[optB88-vdW] beta-V2N (P-31m): electronic DOS in a window of about ±0.4 eV centered on the Fermi energy = 0.628 states/eV per atom
[r²SCAN] tetragonal GeO₄Si (I4₁md), under uniaxial strain of -2% in the [110] direction: average volume per atom = 8.5 Å^3/atom
[LAK] Ba3BeN2O (P4/mmm): average volume per atom = 21.3 Å^3/atom
[HSE06] rhombohedral F₆PTl (R3̄m): computed lowest direct band-gap energy E_dir = 7.422 eV
[r²SCAN] tetragonal AuCoIn₄ (P4/mmm) (remark: without LO-TO splitting): top zone-centre optical mode = 194 1/cm
[r²SCAN+D3(BJ)] ZrTiSe4 (P2/m), -1.5% biaxial strain in the (100) plane: average volume per atom = 23.2 Å^3/atom; vs experimental value: unstrained ZrTiSe4 (P2/m): volume = 23.13 Å³/atom (diffraction)
[r²SCAN] orthorhombic Al₂GaIn₃Sb₆ (Pmm2): hole effective mass (harmonic mean over directions) = 0.092 m_e, polycrystalline shear modulus in the Voigt-Reuss-Hill approximation = 27.23 GPa, polycrystalline Young's modulus (Hill) = 68.88 GPa, Voigt-Reuss-Hill Poisson ratio ν_VRH = 0.265, H_V (empirical estimate) = 4.111 GPa
[HISS] rhombohedral Sb₂Sc₃ (R3̄m), fixed Sc₃Bi₂ cell: computed E_g = 0.00 eV
[vdW-DF-cx] triclinic Al₄Cl₄SSe₃ (P1) (remark: doubtful: it includes the strain energy of another functional's geometry): alloy formation enthalpy from the C2/m parent compounds AlSCl and AlSeCl = 1.689 meV atom⁻¹
[PBEsol] triclinic AgBi₃Se₆ (P1̄): average volume per atom = 26.8 Å^3/atom
[r²SCAN+D3(BJ)-ATM] orthorhombic MoP₄TaTi₂ (Pmm2): E_form = -1.03 eV per atom
[B1WC] monoclinic Ge₂S₃Se (Pm), +2% biaxial (100) strain at constant perpendicular cell length: computed lowest direct band-gap energy E_dir = 1.280 eV